DFT results

At the SCAN+rVV10 level, Cs<sub>4</sub>AuI<sub>2</sub>Cl in P-1, #2 (remark: doubtful: it includes the strain energy of another functional's geometry) shows a ΔE<sub>f</sub> of -1.59 eV per atom.

At the PBEsol level, Ge<sub>6</sub>Si<sub>3</sub>C in R3m, #160 (+2.4% biaxial strain in the (0001) plane, other dimensions held) shows a mean density of states in a window of roughly ±0.2 eV centred on E<sub>F</sub> of 0.063 states/eV per atom, an elastic strain energy of 13.80 meV per atom and a mean in-plane stress (negative in compression) of 4.463 GPa.

At the HSE06+D3 level, NaTaI6 in C2/m (-2% biaxial strain in the (010) plane) shows a theoretical lowest direct bandgap of 1.794 eV, an elastic strain energy of 2.722 meV per atom and a mean in-plane stress (negative in compression) of -0.534 GPa.

According to PBEsol, Co<sub>2</sub>AgNi in P4/mmm, #123 has a ΔE<sub>f</sub> of 0.33 eV per atom.

According to HSE06, 2H-CuAlO2 in P63/mmc has a theoretical energy band gap of 3.49 eV.

According to r2SCAN, CaBAsO5 in P3121 has a theoretical lowest direct bandgap of 3.902 eV.

According to PET-OMat-S (machine-learned potential), Fe3Se4 in P63/m has a ΔE<sub>f</sub> of -0.17 eV per atom. Experiment gives Fe3Se4 (C2/m) a formation enthalpy of -212.2 kJ/mol.

According to PBEsol, Sn<sub>4</sub>HgSeTe<sub>4</sub> in I4mm, #107 (+3% shear strain between [110] and [001]) has a theoretical energy band gap of 0.00 eV.

According to LDA, CsTaF6 in R-3 has a theoretical energy band gap of 6.52 eV.

According to HSE06, In<sub>3</sub>Ga<sub>2</sub>P<sub>2</sub>As<sub>3</sub> in Cm, #8 has a theoretical energy band gap of 1.00 eV.

At the r2SCAN level, SrIrRhO<sub>6</sub> in P312, #149 shows a mean atomic volume of 13.9 Å³ per atom.

According to HSE06+D3, GeH<sub>3</sub>BCl<sub>5</sub>NSi in P2<sub>1</sub>/m, #11 has a theoretical lowest direct bandgap of 6.600 eV.

At the r2SCAN level, Ti<sub>3</sub>Au<sub>2</sub>In in P4/mmm, #123 (remark: doubtful) shows a maximum local spin moment of 0.749 μB.

At the PET-OMat-S (machine-learned potential) level, RuSn<sub>2</sub> in I4/mcm, #140 (-1.6% uniaxial strain along [100]) shows a mean atomic volume of 20.0 Å³ per atom. In experiments on unstrained RuSn2 (I4/mcm), the volume is 19.37 Å³/atom (diffraction).

At the PBEsol level, Ta<sub>3</sub>Nb<sub>3</sub>W<sub>4</sub>Mo<sub>4</sub> in Cmmm, #65 shows a mean atomic volume of 16.3 Å³ per atom.

At the r2SCAN+D3(BJ) level, SiCAs<sub>2</sub> in Pmn2<sub>1</sub>, #31 shows a mean atomic volume of 16.9 Å³ per atom.

At the PBEsol level, GaAl<sub>5</sub>As<sub>4</sub>Sb<sub>2</sub> in P3m1, #156 (+3.6% shear strain between [0001] and [1-100]) shows a theoretical energy band gap of 0.00 eV.

At the v2-sregTM level, Pt<sub>7</sub>Ge in Fm-3m, #225 (+2% uniaxial strain along [110]) shows a mean density of states in a window of roughly ±0.2 eV centred on E<sub>F</sub> of 1.075 states/eV per atom.

At the LC-ωPBE level, C<sub>5</sub>H<sub>6</sub>N<sub>2</sub>O<sub>4</sub> in P-1, #2 shows a theoretical lowest direct bandgap of 10.87 eV.

According to PBEsol, In<sub>4</sub>NPBi<sub>2</sub> in P3m1, #156 (at 4 GPa) (remark: doubtful) has a mean density of states in a window of roughly ±0.2 eV centred on E<sub>F</sub> of 0.416 states/eV per atom.

According to rMS-RPBEl, Cr<sub>2</sub>FeGaN in P4/mmm, #123 (remark: doubtful) has a ΔE<sub>f</sub> of -0.12 eV per atom.

According to r2SCAN0, Ga5AlP4Sb2 in P3m1 has a theoretical lowest direct bandgap of 1.206 eV.

At the RPA@r2SCAN level, LaHI<sub>2</sub> in R3m, #160 (remark: doubtful: it includes the strain energy of another functional's geometry) shows a ΔE<sub>f</sub> of -1.57 eV per atom.

At the HSE06 level, Ni4AgSe8 in F-43m shows a mean density of states in a window of roughly ±0.4 eV centred on E<sub>F</sub> of 0.412 states/eV per atom.

According to r2SCAN, Pt<sub>9</sub>LiAg<sub>2</sub> in P-3m1, #164 (-0.8% biaxial strain in the (0001) plane) has a mean density of states in a window of roughly ±0.4 eV centred on E<sub>F</sub> of 0.721 states/eV per atom, an elastic strain energy of 2.297 meV per atom and a mean in-plane stress (negative in compression) of -2.983 GPa.

At the LDA level, CsMnC<sub>3</sub>N<sub>3</sub> in Fm-3m, #225 (remark: doubtful: it includes the strain energy of another functional's geometry) shows a ΔE<sub>f</sub> of -0.26 eV per atom.

At the r2SCAN level, ScBiS<sub>3</sub> in P-1, #2 (P-1 order with 75% unlike pairs) shows a density of 4.658 g/cm^3, an average distance from each atom to its closest neighbor of 2.586 Å, a lattice parameter a of 7.723 Å, a b of 7.822 Å and a unit-cell edge length c of 10.31 Å.

According to WC, rhombohedral AgBiSe<sub>2</sub> (at 3 GPa) has a strong-absorption edge at α = 10 × 10⁴ cm⁻¹ of 1.266 eV, a R at 589 nm of 66.41 %, a n at 589 nm of 6.194, a k at 589 nm of 4.692, a n at 193 nm of 1.121 and a k at 193 nm of 1.459.

According to rev-vdW-DF2, Sb<sub>4</sub>Se<sub>3</sub> in R-3m, #166 (+3% biaxial strain in the (0001) plane) has a relative change in the (0001) interplanar spacing of -3.665 %.

According to SevenNet-0 (machine-learned potential), Fe2CoGe in F-43m has a min. optical phonon freq. at Γ (imag. as negative) of 109.2 cm-1.

According to MACE-MPA-0 (machine-learned potential), Ru<sub>2</sub>CoAl<sub>3</sub> in P4/mmm, #123 has a G<sub>H</sub> of 117.4 GPa, an E<sub>VRH</sub> of 291.5 GPa, a C<sub>11</sub> of 334.2 GPa, a C<sub>12</sub> of 112.6 GPa, a C<sub>13</sub> of 110.4 GPa and a C<sub>33</sub> of 355.6 GPa.

At the PET-OMat-S (machine-learned potential) level, Fe<sub>2</sub>Ru<sub>9</sub>Ag in P4/mmm, #123 shows a G<sub>H</sub> of 135.6 GPa, an E<sub>VRH</sub> of 341.1 GPa, a C<sub>11</sub> of 364.0 GPa, a C<sub>12</sub> of 173.7 GPa, a C<sub>13</sub> of 168.8 GPa and a C<sub>33</sub> of 362.9 GPa.